compound & space group & system & method & remark & result & lab value \\
\hline
titanium selenide Ti$_{3}$Se$_{4}$ & C2/m & under 4 GPa pressure & PBEsol & - & mean atomic volume 17.9 Å3/atom & - \\
AgFe$_{2}$SbTe$_{4}$ & Aem2 & - & PBEsol & - & a-axis length 8.704 Å; lattice constant b 8.779 Å; cell length c 12.14 Å; D$_{calc}$ 6.100 g/cm^3; average nearest-neighbour interatomic distance 2.575 Å; shortest Fe–neighbor distance in the first coordination shell 2.499 Å & - \\
MnGeO$_{3}$ & R32 & - & r2SCAN & not the ground state & compression modulus 198 GPa & - \\
C$_{2}$H$_{6}$Se$_{6}$ & P2$_{1}$/c & - & r²SCAN+D3(BJ) & - & mean first-shell distance at the Se site 1.791 Å & - \\
Y3MnO & P4/mbm & - & LAK & - & magnetic moment 0.73 μ_B/atom & - \\
CdPb$_{3}$SSe$_{3}$ & Immm & ordered Imm2 structure with 42% unlike-atom pairs & LDA & doubtful: it includes the strain energy of another functional's geometry & energy difference ΔE with respect to the Amm2 ordered configuration -0.644 meV per atom & - \\
niobium tin oxide Nb$_{3}$SnO$_{8}$ & P2 & - & PET-OMat-S (machine-learned potential) & without LO-TO splitting & top zone-centre optical mode 702 cm⁻¹ & - \\
Pd-In-Sn compound Pd$_{3}$InSn$_{2}$ & P$\bar{6}$m2 & - & BLYP & - & density of electronic states g(E) within roughly 0.4 eV on either side of the Fermi level 0.510 states/eV per atom & - \\
Sr-Ag-Sn compound SrAg$_{2}$Sn$_{2}$ & P4/nmm & - & r2SCAN & - & calculated energy band gap 0.00 eV & - \\
A15 V$_{3}$Au & - & - & AM05 & - & density of electronic states g(E) within roughly 0.2 eV on either side of the Fermi level 1.760 states/eV per atom & - \\
ruthenium boride Ru$_{2}$B$_{3}$ & P6$_{3}$/mmc & under 10 GPa pressure & r2SCAN & - & density of electronic states g(E) within roughly 0.2 eV on either side of the Fermi level 0.182 states/eV per atom & - \\
Fe-Co-Pt compound Fe$_{2}$CoPt$_{3}$ & Cmmm & under 20 GPa pressure & r2SCAN & - & magnetic moment 1.54 μ_B/atom & - \\
Ru-Cu-Al compound RuCuAl & Imma & ε_[001] = -0.5%, uniaxial & r2SCAN & - & mean atomic volume 12.9 Å3/atom & - \\
Ga2AlAs3 & F222 & - & r2SCAN & - & density of electronic states g(E) within roughly 0.2 eV on either side of the Fermi level 0.330 states/eV per atom & - \\
CsAu$_{2}$PO$_{4}$ & I$\bar{4}$2m & - & PBEsol & - & R(589 nm) 18.77 %; refractive index at 589 nm 2.474; extinction coefficient at 589 nm 0.335; refractive index at 193 nm 2.108; extinction coefficient at 193 nm 0.920 & - \\
indium scandium nitride InScN$_{2}$ & P$\bar{6}$m2 & - & SevenNet-0 (machine-learned potential) & - & E$_{rel}$ (reference: P$\bar{3}$m1 ordering, 50% unlike pairs) -12.09 meV per atom & - \\
zirconium molybdenum silicide ZrMoSi & Pnma & (001) biaxial strain, ε = -0.75% & r2SCAN & - & density of electronic states g(E) within roughly 0.4 eV on either side of the Fermi level 0.435 states/eV per atom; ΔE vs. the undeformed cell 2.411 meV per atom; ⟨σ$_{∥}$⟩ (tension positive) -2.928 GPa & - \\
thallium lithium titanium chloride Tl$_{2}$LiTiCl$_{6}$ & P$\bar{3}$m1 & - & SevenNet-0 (machine-learned potential) & - & mean atomic volume 27.6 Å3/atom & - \\
GaAl3B2N6 & P3m1 & - & r2SCAN & - & a-axis length 2.958 Å; cell length c 14.44 Å; D$_{calc}$ 3.890 g/cm^3; average nearest-neighbour interatomic distance 1.725 Å; shortest N–neighbor distance in the first coordination shell 1.513 Å; longest N bond length in the first coordination shell 1.945 Å & - \\
yttrium copper silver oxide Y$_{2}$CuAgO$_{4}$ & P$\bar{6}$m2 & - & PBEsol & - & heat of formation -2.40 eV atom⁻¹ & - \\
MoPd7 & P-6m2 & - & r2SCAN & - & mean atomic volume 14.9 Å3/atom & - \\
scandium phosphide ScP & P$\bar{6}$m2 & - & PET-OMAD-S (machine-learned potential) & - & heat of formation -1.20 eV atom⁻¹ & ScP (Fm-3m): formation enthalpy -343 kJ/mol, or -1.78 eV/atom (298 K, Knudsen effusion at 1767-2209 K) \\
Cr2GeN & P63/mmc & - & MACE-MPA-0 (machine-learned potential) & - & mean atomic volume 10.8 Å3/atom & - \\
Ti-Nb-Co-Pt compound TiNbCo$_{5}$Pt & Pmm2 & - & PET-OMat-S (machine-learned potential) & - & mean atomic volume 12.4 Å3/atom & - \\
nickel niobium germanide Ni$_{2}$NbGe$_{2}$ & I4/mmm & - & r2SCAN & - & heat of formation -0.26 eV atom⁻¹ & - \\
lithium silver tin nitride LiAgSnN$_{2}$ & P$\bar{4}$m2 & - & PBEsol & - & mean atomic volume 13.8 Å3/atom & - \\
iridium oxide IrO$_{3}$ & R$\bar{3}$c & (11$\bar{2}$0) biaxial strain, ε = +2% & r2SCAN & - & a-axis length 4.889 Å; cell length c 13.04 Å; D$_{calc}$ 8.995 g/cm^3; average nearest-neighbour interatomic distance 1.920 Å; shortest O–neighbor distance in the first coordination shell 1.916 Å; longest O bond length in the first coordination shell 1.931 Å & - \\
Ta-Co-Zn compound TaCo$_{5}$Zn$_{4}$ & P4/mmm & - & PBEsol & without LO-TO splitting & top zone-centre optical mode 258 cm⁻¹ & - \\
vanadium oxide VO & R$\bar{3}$m & initial space group R$\bar{3}$m & RPA@r²SCAN & - & heat of formation -1.81 eV atom⁻¹ & VO (face-centred cubic, Fm-3m): formation enthalpy -431.8 kJ/mol (298 K) \\
1T-NbSe$_{2}$ & P$\bar{3}$m1 & - & r²SCAN+D3(BJ) & - & a-axis length 3.481 Å; cell length c 6.239 Å; D$_{calc}$ 6.363 g/cm^3; average nearest-neighbour interatomic distance 2.598 Å & a = 3.53, c = 6.29 Å (1T); NbSe2 (P63/mmc): density 6.25 g/cm³ \\
Hf3NiO & Cmcm & - & r²SCAN+rVV10 & - & density of electronic states g(E) within roughly 0.2 eV on either side of the Fermi level 0.625 states/eV per atom & - \\
Li$_{10}$GeP$_{2}$S$_{12}$ & P4$_{2}$mc & - & HSE06 & - & calculated lowest direct bandgap 3.271 eV; hole conductivity effective mass (directional harmonic mean) 2.558 m₀ & - \\